ordered Sn0.125Si0.875C (space group #216) by GFN1-xTB (tight binding) (remark: doubtful) -> orientationally averaged effective hole mass (harmonic average) 0.842 m₀
ZrGeO4 (space group I41/a), +0.8% biaxial strain in the (100) plane by DFT-PBEsol -> lowest zone-center optical phonon frequency (negative if imaginary) 158.2 cm^-1
ordered GaP0.25As0.5Sb0.25 (space group #82), ε_[110] = -3%, uniaxial by LC-ωPBE -> calculated smallest direct gap 5.425 eV, energy difference ΔE with respect to the unstrained lattice 9.562 meV/atom, σ_uniaxial (tensile > 0) -4.627 GPa
InPd (space group #194) by DFT-r2SCAN -> formation enthalpy -0.50 eV per atom; vs measured: InPd (Pm-3m): formation enthalpy -122.8 kJ/mol (powder, 320 K, liquid-tin solution calorimetry)
AuFe2Ni3 (space group #123), using the Fe2Ni3Cu cell parameters by SevenNet-l3i5 (machine-learned potential) -> lowest zone-center optical phonon frequency (negative if imaginary) 69.48 cm^-1
wurtzite Si0.5Ge0.5 (space group #186), at 3 GPa by ωB97X -> calculated smallest direct gap 5.577 eV
Ba2SrPbS4 (space group P2/m) by M11 -> calculated band gap 7.53 eV
AlAsSeZn (space group #160), (0001) in-plane biaxial strain of -1.5% by PET-OMAD-S (machine-learned potential) -> energy difference ΔE with respect to the unstrained lattice 4.529 meV/atom, avg. in-plane stress (+ = tension) -2.170 GPa
InO3Sb (space group #33) by r2SCAN+D3(BJ)-ATM -> formation enthalpy -1.56 eV per atom
MgHfZnGa (space group Pmmm), +2.25% biaxial strain in the (010) plane by DFT-r2SCAN -> mean atomic volume 17.8 Å3/atom
Zr2TiSSe5 (space group Cm), at 1 GPa by r2SCAN+D3(BJ) -> maximum distance from S to its first-shell neighbors 2.540 Å, relative volume change -2.884 %
PdScYZn (space group #38) by DFT-r2SCAN -> mean atomic volume 20.9 Å3/atom
GeIn4SSb2 (space group #121) by PET-MAD-S 1.6 (machine-learned potential) (remark: without LO-TO splitting) -> highest-frequency Γ mode without LO–TO splitting 218 cm^-1
Ir2Ni (space group #164), using the RuIr2 cell parameters by DFT (LDA) -> density of states within about 0.2 eV of the Fermi energy 1.433 states/eV per atom, ⟨v_F⟩ 3.562 10⁵ m/s, max. atomic spin moment m_s 0.000 Bohr magnetons, spin polarisation in the vicinity of the Fermi level -6.89 %
Ag2HgSiTe4 (space group #31) by MACE-MPA-0 (machine-learned potential) (remark: without LO-TO splitting) -> highest-frequency Γ mode without LO–TO splitting 299 cm^-1
Ag2Al (space group #63) by DFT-r2SCAN -> mean atomic volume 16.4 Å3/atom
CaCdGaSr (space group #216) by DFT (LDA) -> formation enthalpy -0.38 eV per atom
S4SnZr (space group #156), superlattice with a 1 + 1 repeat by DD-r2SCANH -> calculated band gap 2.00 eV
ordered Sn0.1Si0.9 (space group #160), using the GeSi9 cell parameters by DFT-HSE06 (remark: doubtful) -> calculated band gap 0.22 eV
Al4AsBiSb2 (space group #160) by DFT-PBEsol -> bulk modulus K 54 GPa
GePdTi (space group #189), ε_[11-20] = +0.5%, uniaxial by DFT-HSE06 -> calculated band gap 0.00 eV
BaLaO6Sn2 (space group #225) by SevenNet-l3i5 (machine-learned potential) -> VRH shear modulus G 76.20 GPa, Hill Young's modulus E_H 193.4 GPa, stiffness matrix element C11 272.0 GPa, stiffness matrix element C12 73.08 GPa, stiffness matrix element C44 63.71 GPa, Poisson's ratio (Hill) 0.269
Ag3KRb2Sb2 (space group #166) by DFT-PBEsol -> orientationally averaged effective hole mass (harmonic average) 0.702 m₀, VRH shear modulus G 7.77 GPa, Hill Young's modulus E_H 20.65 GPa, stiffness matrix element C11 34.29 GPa, stiffness matrix element C12 12.06 GPa, stiffness matrix element C13 12.50 GPa
NTiZr2 (space group #71) by DFT-r2SCAN -> λ_e-ph 0.356, electron mean free path (EMFP) at 300 K 5.025 nm